Computed values

At the GGA-PBE level, a (110)-oriented film of PtAl (approximately 13 Å thick) shows a density of states within about 0.2 eV of the Fermi level of 0.363 states/eV per atom.

According to GGA-PBEsol, Ag4Pb2HfSnSe8 (#5) (remark: doubtful: it includes the strain energy of another functional's geometry) has an energy of mixing from Ag2PbSnSe4 and Ag2PbHfSe4 in the I-4 structure of -1.830 meV/atom.

According to GGA-PBEsol, the (100) FeAsS surface (#14) (t_film = 10.4 Å) (remark: doubtful) has an electron affinity of 4.66 eV.

At the GGA-PBE level, the (100) CoFe surface (#65) (t_film = 8.5 Å) shows a magnetic moment of 2.25 μB per atom.

According to MACE-MPA-0 (machine-learned potential), GdCo3Ni2 (Cmmm) (remark: not the ground state) has a formation energy of -0.15 eV per atom.

According to r²SCAN, Ta substituting for W in W2B (I4/mcm) (1 in 16) has a density of states within about 0.4 eV of the Fermi level of 0.485 states/eV per atom.

At the GGA-PBE level, the (110) surface of TiTaRu2 (P4/mmm) (8.7 Å film) (remark: doubtful) shows a density of states within about 0.2 eV of the Fermi level of 0.714 states/eV per atom.

According to LDA, a 2D sheet of TaWS2Se2 (#8) (1-layer) (remark: doubtful: it includes the strain energy of another functional's geometry) has a formation energy of -0.84 eV per atom.

According to MS2, Al substituting for Si (next to 4 Si) in GeSi2 (P3m1) (1 in 16) (remark: doubtful: it includes the strain energy of another functional's geometry) has a substitution energy of 0.90 eV.

At the GGA-PBEsol level, a neutral selenium vacancy (next to 2 Nb and 1 W) in NbW2MoSe8 (#25) (24 atoms per supercell) shows a density of states within about 0.4 eV of the Fermi level of 0.195 states/eV per atom.

At the GGA-PBE level, orthorhombic Co2Si shows a volume of 10.6 Å³ per atom. Experimentally, it has a volume of 10.89 Å³/atom (diffraction).

According to GGA-PBEsol, a neutral oxygen vacancy in rutile-type RuO2 (24 atoms per supercell) has a density of states within about 0.4 eV of the Fermi level of 0.697 states/eV per atom.

At the AM05 level, sulfur replacing iodine in KIF4 (#69) (substitution level 1/4) shows a net spin moment of the cell of 1 μB and a largest spin moment on one atom of 0.424 μB.

At the GGA-PBEsol level, cadmium replacing aluminum (next to 1 As and 3 P) in ordered AlP0.5As0.5 (#8) (biaxial ε∥ = -3.6% in (11-20) ({110} in cubic indices), 1/18 substitution) shows a substitution energy of 1.79 eV.

According to GGA-PBE, Cu3AgIn4S8 (C2) (remark: doubtful: it includes the strain energy of another functional's geometry) has an energy of mixing from AgInS2 and CuInS2 in the Ama2 structure of 2.493 meV/atom.

At the GGA-PBE level, Nb6CN2 (#149) shows a calculated band gap of 0.00 eV.

At the GGA-PBE level, carbon replacing nitrogen in δ′-Ti2N (25% C substitution) shows a density of states within about 0.4 eV of the Fermi level of 0.508 states/eV per atom.

At the r²SCAN+rVV10 level, a neutral selenium antisite on the sulfur site (site 1 of 3) in Pt3TeS3Se2 (#8) (supercell size: 27 atoms, reference: pure elements) (remark: doubtful: it includes the strain energy of another functional's geometry) shows a formation energy of 0.09 eV.

At the GGA-PBE level, a neutral niobium vacancy (5-fold site) in a sheet of Nb2O5 (28 atoms per supercell) (remark: doubtful: the moment doesn't fit the electron count, so bands are partly filled on this k-mesh) shows a calculated widest gap near the Fermi level of 1.711 eV and a calculated gap between filled and empty levels of 0.000 eV.

At the GGA-PBEsol level, the (11-20) surface of Cu2InScO4 (P-3m1) (8.1 Å film) shows an electron affinity of 3.85 eV.

At the GGA-PBEsol level, AuSn2 (#139) shows a formation energy of -0.10 eV per atom. Experiment gives AuSn2 (ε, orthorhombic, Pbca) a formation enthalpy of -42.5 kJ/mol.

At the PET-MAD-S 1.6 (machine-learned potential) level, the (11-20) surface of Ti (P6/mmm) (9.1 Å film) shows a surface energy of 2.30 J/m². Experiment gives Ti (P63/mmc) a mean surface energy of 1.7 J/m².

At the AM05 level, a neutral Al vacancy (3-fold site) in Al2Se3 (R3) (30-atom cell, Al-rich) (remark: doubtful: it includes the strain energy of another functional's geometry) shows a formation energy of 1.84 eV.

At the GGA-PBEsol level, the (100) ordered W0.5Mo0.5 surface (#65) (t_film = 11.0 Å) shows a mean distance to the nearest neighbour of 2.663 Å, a distance between the film's outermost nuclei of 9.137 Å and a shortest distance between two atoms of 2.616 Å.

At the LDA level, bismuth replacing germanium in chalcopyrite MgGeP2 (substitution level 1/8) shows a calculated widest gap near the Fermi level of 0.624 eV and a calculated gap between filled and empty levels of 0.000 eV. As measured, undoped MgGeP2 (sphalerite, F-43m) has a band gap of 2.0 eV.

At the LDA level, In4PN3 (P-43m) (remark: doubtful: it includes the strain energy of another functional's geometry) shows an energy of mixing from InP and InN in the F-43m structure of 129.8 meV/atom.

At the GGA-PBEsol level, the (001) α-Ge surface (H-terminated 13.0 Å slab) (remark: doubtful: it includes the strain energy of another functional's geometry) shows a surface energy relative to the bulk and H2 molecules of 0.387 J/m².

According to r²SCAN, TiTaGe2Si2 (C2) has a density of states within about 0.2 eV of the Fermi level of 0.279 states/eV per atom.

According to vdW-DF, titanium replacing lanthanum in Ba2LaNbO6 (#12) (substitution level 1/4) has a net spin moment of the cell of 0.971 μB and a largest spin moment on one atom of 0.602 μB.

At the GGA-PBE level, ilmenite-type KSbO3 shows a lattice constant a of 5.476 Å, a lattice constant c of 18.60 Å, a density of 4.307 g/cm³, a mean distance to the nearest neighbour of 2.146 Å and a mean distance from Sb to its 6 nearest neighbours of 2.037 Å. Experimentally, it has a = 5.361, c = 18.211 Å (diffraction).

According to GGA-PBEsol, Ti5Pd3Si8 (#6) has a mean distance from Pd to its 6 nearest neighbours of 2.528 Å.

According to LDA, sulfur replacing antimony (next to 6 Au and 3 Ca) in Ca3Au3PSb2 (#174) (16.7% S substitution) has a density of states within about 0.4 eV of the Fermi level of 0.151 states/eV per atom.